Crystal, Space group, Case, observed, Functional, Remark, Result
monoclinic InAu2SnBi(010) surface, #12, 4.4 Å film, -, GGA-PBEsol, -, surface energy 0.55 J m-2
hexagonal NaBC, #194, -, -, r²SCAN, -, unit-cell edge length a 2.807 angstrom; cell parameter along the c axis 8.313 angstrom
hexagonal boron nitride, #187, "point defect Au_B (site 1 of 2), 3.12% Au", undoped BN (P-6m2): optical gap 6.04 eV (deep-UV cryogenic micro-photoluminescence of the exciton), GFN1-xTB (tight binding), -, calculated largest energy gap near the Fermi level 1.506 eV; calculated HOMO-LUMO energy gap ΔEHL 0.639 eV
monoclinic indium orthotantalate, -, "point defect Tl_In, 12.5% Tl", -, HISS, -, calculated largest energy gap near the Fermi level 5.737 eV; calculated HOMO-LUMO energy gap ΔEHL 5.737 eV
orthorhombic Y2Ni2Ga, #71, -, -, mBEEF, doubtful: it includes the strain energy of another functional's geometry, E_form -0.62 eV/atom
orthorhombic Ti3Nb3Ge4, #38, "point defect V_Ge^0 (site 1 of 3), 40-atom cell, from the pure elements", -, HSE, doubtful: it includes the strain energy of another functional's geometry, energy of formation 3.41 eV
Mo2Ru3Si3Ge2, P2/m, "neutral Ge-on-Si antisite (next to 2 Ge, 4 Mo, 4 Ru and 4 Si), 30-atom cell", -, LDA, -, density of electronic states g(E) within roughly 0.4 eV on either side of the Fermi level 0.621 states/eV per atom
rhombohedral Mg4Au2Sn, #166, -, -, PET-MAD-S 1.6 (machine-learned potential), -, lowest zone-center optical phonon frequency (negative if imaginary) 51.65 1/cm
tetragonal IrZn8(100) surface, #139, 12.2 Å film, -, HSE, doubtful: it includes the strain energy of another functional's geometry, surface energy 0.91 J m-2
tetragonal Mg2GeSnN4, #82, -, -, MACE-MPA-0 (machine-learned potential), -, volume 13.3 Å^3/atom
tetragonal PdPtCo2Ge2, #99, "point defect Co_Pt^0, 24-atom cell", -, r²SCAN, -, mean outward relaxation of the nearest neighbours around the defect -0.040 angstrom; displacement d_max of the most displaced host atom 0.301 angstrom
CuWO4, P21/c, "(001) surface, 5.3 Å film", -, HSE, not the ground state, average nearest-neighbor distance 1.794 angstrom; slab thickness d between the centres of the outermost atoms 5.313 angstrom; shortest nearest-neighbor distance 1.768 angstrom